Simulation summary

Calculations on neutral antisite aluminum on the titanium sublattice (next to 6 Al, 2 Ga and 4 Ti) in Al5GaTi6 [C2/m, #12] (supercell size: 36 atoms) with DFT (PBEsol) yield a density of electronic states g(E) within roughly 0.4 eV on either side of the Fermi level of 0.796 states/eV per atom.
With DFT (PBEsol), we obtain for Hg3Cd3Se5Te [P3m1, #156] a lattice parameter a of 4.371 angstrom and a cell length c of 21.45 angstrom.
Calculations on O substituting for N (site 3 of 4) in Sc5InN6 [Cmmm] (1 in 12) with WC (remark: doubtful: it includes the strain energy of another functional's geometry) yield a substitutional energy of -2.6 eV.
Calculations on alpha-WB with rev-vdW-DF2 (remark: doubtful: it includes the strain energy of another functional's geometry) yield a heat of formation of -0.4 eV atom⁻¹. Experiment gives WB (I41/amd) a formation enthalpy of -71.1 kJ/mol (tetragonal, 298 K).
Calculations on WN [P63mc, #186] with SevenNet-0 (machine-learned potential) yield a volume per atom of 12 Å^3/atom. As measured, WN (P-6m2) has a volume of 10.23 Å³/atom (diffraction).
Calculations on the (10-10) surface of ZrTi2C3 [P-3m1] (5.5 Å film) with DFT (PBE) yield an E_surf of 3.8 J/m².
With PET-OMAD-S (machine-learned potential), we obtain for the (100) face of PtGe2 [Pnnm, #58] (5.8 Å thick layer) an E_surf of 1.6 J/m².
With PBE0, we obtain for Na4Mg2SeS3 [Fmm2] (remark: doubtful: it includes the strain energy of another functional's geometry) an E_mix (ref. Na2MgSe2 and Na2MgS2, both P-4m2) of 1.757 meV atom⁻¹.
With DFT (PBEsol), we obtain for Cr substituting for Mn in MnS2 [Fd-3m] (12.5% Cr) a lattice parameter a of 9.359 angstrom, an average distance from the impurity site to the 6 nearest atoms of 2.332 angstrom and a ΔV_atom/V_atom of -0.462 %.
With DFT (PBE), we obtain for the (010) face of HgCd3S2Se2 [Cm, #8] (4.3 Å thick layer) an E_surf of 0.2 J/m².
Calculations on the (100) face of VBiO4 [P4/nbm, #125] (11.2 Å thick layer) with r²SCAN+rVV10 yield an E_surf of 0.4 J/m².
With PBE+D3(BJ), we obtain for the (10-10) surface of PbCdS2 [R-3m] (3.5 Å film) a conduction band minimum below the vacuum level of 3.7 eV.
Calculations on Si3Ge2Sn [Imm2] with DFT (PBE) yield a polycrystalline transverse sound velocity of 3.393 km/s and a ΘD (elastic) of 388.2 K.
With DFT (PBE), we obtain for the (11-20) face of NbTaCN [R3m, #160] (9.4 Å thick layer) (remark: doubtful: it includes the strain energy of another functional's geometry) an E_surf of 2.7 J/m².
Calculations on Pd2GeSi [Pmn21, #31] with PET-OMAD-S (machine-learned potential) yield a volume per atom of 15 Å^3/atom.
Calculations on Mo2Ta2CN3 [P3m1] with DFT (PBEsol) yield a density of electronic states g(E) within roughly 0.4 eV on either side of the Fermi level of 0.315 states/eV per atom.
With PBE+D3(BJ), we obtain for HfS2 [P63/mmc, #194] (remark: doubtful) a density of electronic states g(E) within roughly 0.2 eV on either side of the Fermi level of 0.098 states/eV per atom.
With vdW-DF-cx, we obtain for indium substituting for titanium (site 1 of 2) in Ti2ZrHfSe8 [Pmm2, #25] (1-in-4 replacement) (remark: doubtful) a total spin moment per cell of 0.001 μB and a largest atomic spin magnetic moment of 0.000 μB.
Calculations on the (100) face of Ga2PSb [Pmn21, #31] (6.2 Å thick layer) with DFT (PBE) yield a valence band maximum below the vacuum level of 5.2 eV.
With DFT (PBEsol), we obtain for tantalum substituting for strontium in Ga2SrH2 [P-3m1, #164] (1-in-8 replacement) a density of electronic states g(E) within roughly 0.4 eV on either side of the Fermi level of 0.171 states/eV per atom.
Calculations on a sheet of W2MoS3Se3 [Cm] (2 layers) with DFT-LDA yield a theoretical lowest direct bandgap of 1.527 eV.
Calculations on B2Nb2SO7 [Cm, #8] with DFT (PBEsol) yield a harmonic mean of the directional hole effective masses of 1.274 mₑ and an E_mix (ref. BNbO4 and BNbS4, both I41/amd) of 167.4 meV atom⁻¹.
Calculations on a (100)-cut slab of HfO2 (≈10 Å thick, O → Se substitution at the outermost O sites) with LAK yield a valence band maximum below the vacuum level of 6.0 eV.
With DFT-LDA, we obtain for a (0001) film of LiHg3 (about 7 Å thick, with Cu for the outermost Hg) an electron work function of 4.0 eV.